SnGe (P3m1) / r2SCAN meta-GGA / lattice constant a: 4.333 Å / lattice constant c: 21.42 Å / density: 5.475 g/cm³ / mean distance to the nearest neighbour: 2.613 Å / shortest distance from Sn to another atom: 2.650 Å
InGaN<sub>2</sub> (P-4m2), biaxial ε<sub>∥</sub> = +0.5%, (001) plane / r²SCAN+D4 / energy relative to the unstrained cell: 0.403 meV/atom / mean in-plane stress, positive in tension: 0.967 GPa
VHI (P6<sub>3</sub>/mmc) / MACE-MPA-0 (machine-learned potential) / lowest optical phonon at the zone centre (negative if imaginary): -195.6 cm⁻¹
ScGaAl2N4 (P4mm), -3% uniaxial strain along [100], other dimensions held / GGA-PBE / lowest optical phonon at the zone centre (negative if imaginary): 152.8 cm⁻¹
VReS4, sheet, +2% biaxial strain in its plane / GGA-PBEsol / hole mass (harmonic mean over directions): 2.506 m_e / energy relative to the unstrained cell: 10.43 meV/atom / mean in-plane stress, positive in tension: 3.131 N/m
1T-SnSe2 (P-3m1) / GW (G0W0 from PBE) / calculated band gap: 0.74 eV; vs measured: band gap = 1.0 eV (1T layered hexagonal (trigonal), optical absorption)
Na<sub>5</sub>LiS<sub>6</sub> (Amm2), at 0.5 gigapascals / GGA-PBE / volume: 21.6 Å³/atom
ilmenite-type LiTaO<sub>3</sub> / PET-MAD-S 1.6+D3(BJ) (machine-learned potential) / volume: 10.9 Å³/atom; vs measured: LiTaO3 (R3c): volume = 10.56 Å³/atom (diffraction)
CsAs<sub>4</sub>F<sub>13</sub> (I-4) / r2SCAN meta-GGA / calculated band gap: 5.85 eV
VPt<sub>2</sub>Se<sub>6</sub> (C2/m), biaxial ε<sub>∥</sub> = -4.5%, (001) plane / PBE+D3(BJ) / density of states within about 0.2 eV of the Fermi level: 0.494 states/eV per atom / spin polarisation near the Fermi level: 66.62 % / largest spin moment on one atom: 1.294 μB / energy relative to the unstrained cell: 36.22 meV/atom / mean in-plane stress, positive in tension: -6.182 GPa
BiSb3S6, sheet, on the lattice of BiSb3Se6 / HSE06@PBE (remark: doubtful) / electron affinity: 5.24 eV
Hf4Zn3 (P6/mmm) / PET-OMat-S (machine-learned potential) / volume: 18.4 Å³/atom
Re3Co3Pt2 (Amm2) / WC / net moment: 0.55 μB/atom
matlockite-type BaFCl, at 1.5 gigapascals / r2SCAN meta-GGA / hole mass (harmonic mean over directions): 1.511 m_e
LiSbTe<sub>2</sub> (P4/mmm) / GGA-PBEsol / calculated band gap: 0.00 eV
InGaCl<sub>2</sub>Br<sub>2</sub> (C2/m), biaxial ε<sub>∥</sub> = +2%, (100) plane / DFT-LDA / calculated band gap: 1.63 eV